First-principles data

Within BLYP, In8NAs4Sb3 (P3m1) is found to have a DOS within ~0.4 eV of E_F of 0.107 states/eV per atom.
ordered Cd0.75Hg0.25S0.375Se0.625 (R3m) was studied in GGA-PBEsol (remark: doubtful), where its DOS within ~0.4 eV of E_F equals 0.229 states/eV per atom.
Within WC, SnVTe4 (P-3m1) is found to have a DOS within ~0.4 eV of E_F of 0.756 states/eV per atom, a DOS spin polarization near E_F of 43.06 % and a maximum atom-resolved spin moment of 1.442 μ_B.
Within GGA-PBEsol, ZrSi5C5Sn (P3m1) is found to have a DOS within ~0.4 eV of E_F of 0.212 states/eV per atom.
Within vdW-DF-C09, Mo3ZrTe8 (Pm) (+2.4% uniaxial deformation along [001]) is found to have a DOS within ~0.4 eV of E_F of 0.542 states/eV per atom.
RuO2 (Pa-3) was studied in LDA, where its DOS within ~0.4 eV of E_F equals 0.470 states/eV per atom, its VRH shear modulus G equals 172.0 GPa, its modulus of elasticity (Hill average) equals 442.2 GPa, its elastic stiffness c11 equals 544.1 GPa, its elastic stiffness c12 equals 242.9 GPa and its elastic stiffness c44 equals 188.0 GPa. As measured, it has a C44 of 144 GPa (Brillouin scattering).
Within r²SCAN, Bi3Ni4Sb (P-3m1) (P-3m1 chemical order, 25% hetero-pairs) is found to have a DOS within ~0.4 eV of E_F of 0.570 states/eV per atom.
Within rSCAN, Nb3ReS4Se4 (P3m1) (at 4 GPa) is found to have a DOS within ~0.4 eV of E_F of 0.662 states/eV per atom.
Within GGA-PBE, AlTaN2 (P-6) (remark: doubtful) is found to have a DOS within ~0.4 eV of E_F of 0.278 states/eV per atom.
CuGe2Zn3O6 (P4mm) (on the lattice of CuGe2Sn3O6) was studied in rSCAN (remark: doubtful), where its DOS within ~0.4 eV of E_F equals 0.136 states/eV per atom.
Within GGA-PBE, MnOTe (Imm2) (-1% biaxial strain in the (001) plane) is found to have a DOS within ~0.4 eV of E_F of 0.372 states/eV per atom and a maximum atom-resolved spin moment of 3.148 μ_B.
Sn3CoHf5 (P6_3/mcm) was studied in GGA-PBE, where its DOS within ~0.4 eV of E_F equals 0.802 states/eV per atom.
Ag5In (Pmm2) was studied in GGA-PBE, where its DOS within ~0.4 eV of E_F equals 0.283 states/eV per atom.
Ga7PSb6 (R3m) was studied in GGA-PBE, where its DOS within ~0.4 eV of E_F equals 0.057 states/eV per atom.
Ni10ZrBa (P6/mmm) was studied in GGA-PBEsol, where its DOS within ~0.4 eV of E_F equals 1.211 states/eV per atom, its DOS spin polarization near E_F equals -34.15 % and its maximum atom-resolved spin moment equals 0.365 μ_B.
PdCo3 (Imm2) (AFM, alternating (100) planes) was studied in GGA-PBEsol, where its DOS within ~0.4 eV of E_F equals 1.946 states/eV per atom, its maximum atom-resolved spin moment equals 1.623 μ_B and its energy relative to the ferromagnetically initialized state equals 259.1 meV per Co atom.
ReVMo2S8 (P-6m2) (+1% equibiaxial strain in (0001)) was studied in PBE+D3(BJ), where its DOS within ~0.4 eV of E_F equals 0.347 states/eV per atom, its maximum atom-resolved spin moment equals 0.592 μ_B, its ΔE vs. the undeformed cell equals 1.717 meV/atom and its half-trace of the in-plane stress tensor (compression negative) equals 1.961 GPa.
Sn2Mo2Se7Te (Pm) was studied in LDA, where its DOS within ~0.4 eV of E_F equals 0.273 states/eV per atom.
ordered Ta0.75Nb0.25S1.75Se0.25 (P3m1) (+1.5% equibiaxial strain in (0001)) was studied in PBE+D3(BJ) (remark: doubtful), where its DOS within ~0.4 eV of E_F equals 0.664 states/eV per atom.
Within revTPSS, In5Ag7 (Imm2) (+0.8% uniaxial deformation along [100]) is found to have a DOS within ~0.4 eV of E_F of 0.255 states/eV per atom.
Within GGA-PBEsol, TiNbTaN3 (P-62m) is found to have a DOS within ~0.4 eV of E_F of 0.256 states/eV per atom and an energy relative to the ordered P-6 structure of -3.590 meV/atom.
Ga7Cs (R-3m) was studied in GGA-PBEsol, where its DOS within ~0.4 eV of E_F equals 0.199 states/eV per atom.
MoHfTe4 (Pmn2_1) was studied in LDA, where its DOS within ~0.4 eV of E_F equals 0.541 states/eV per atom.
Within GGA-PBEsol, In2CuNi (C2/m) is found to have a DOS within ~0.4 eV of E_F of 0.371 states/eV per atom.